Computed values

| Formula | Space group | System | measured | Functional | Remark | Result |
|---|---|---|---|---|---|---|
| ZnGa$_3$ | Pm$\bar{3}$m | - | - | PBEsol | - | ΔH$_f$ 0.0 eV per atom |
| Sc$_2$Cu$_2$S$_3$Se | C2 | -3% uniaxial strain along [100] | - | PBEsol | - | lattice parameter a 12.11 Å; b 5.593 Å; c 5.402 Å; density 3.902 g/cm^3; mean distance to the closest neighbouring atom 2.331 Å; min. Cu–1NN distance 2.268 Å |
| V$_2$Na$_2$O$_3$S$_3$ | R3m | - | - | PBEsol | - | atomic volume 14 Å^3/atom |
| HfSeO | - | 2D sheet, +0.5% biaxial strain in its plane | - | PBEsol | doubtful | CBM depth below vacuum 2.6 eV |
| Al$_2$NP | P$\bar{6}$m2 | - | - | PBE+D3 | - | ΔH$_f$ 0.0 eV per atom |
| GaP | R$\bar{3}$m | at 12 GPa | GaP (sphalerite, F-43m) at ambient pressure: smallest direct gap 2.9 eV | r2SCAN+D3(BJ) | - | calculated lowest direct bandgap 1.640 eV |
| MoZrCS | P$\bar{6}$m2 | on the lattice of TiMoCS | - | PBE | - | D(E) averaged from about 0.2 eV below to about 0.2 eV above E$_F$ 0.435 states/eV per atom |
| SnSiC2 | P-6m2 | - | - | rev-vdW-DF2 | - | compression modulus 74 GPa |
| Cu2InAlO4 | C2/m | - | - | PBE | doubtful | hole eff. mass (directional harmonic avg.) 3.019 m0 |
| ordered MoS$_{1.5}$Se$_{0.5}$ | P2$_1$/m | +1.2% biaxial strain in the (001) plane | - | GLLB-SC | - | calculated lowest direct bandgap 1.678 eV |
| PbCNi$_3$ | Pm$\bar{3}$m | - | - | LDA | - | compression modulus 214 GPa |
| ordered MoS$_{0.5}$Se$_{1.5}$ | P3m1 | -0.75% biaxial strain in the (0001) plane | - | GW (G₀W₀@PBE) | - | calculated lowest direct bandgap 1.752 eV |
| GeSi$_{11}$ | P$\bar{4}$m2 | +3.6% biaxial strain in the (001) plane, other dimensions held | - | HSEsol | - | calculated lowest direct bandgap 0.906 eV |
| ordered Na$_{0.75}$Li$_{0.25}$S | P$\bar{3}$m1 | -2.4% biaxial strain in the (0001) plane | - | HSE06@PBE | - | calculated lowest direct bandgap 2.280 eV |
| InAs | - | - | volume 27.79 Å³/atom (diffraction) | revPBE | - | atomic volume 30 Å^3/atom |
| MoTaS$_2$Se$_2$ | P3m1 | - | - | r2SCAN | - | D(E) averaged from about 0.2 eV below to about 0.2 eV above E$_F$ 0.411 states/eV per atom |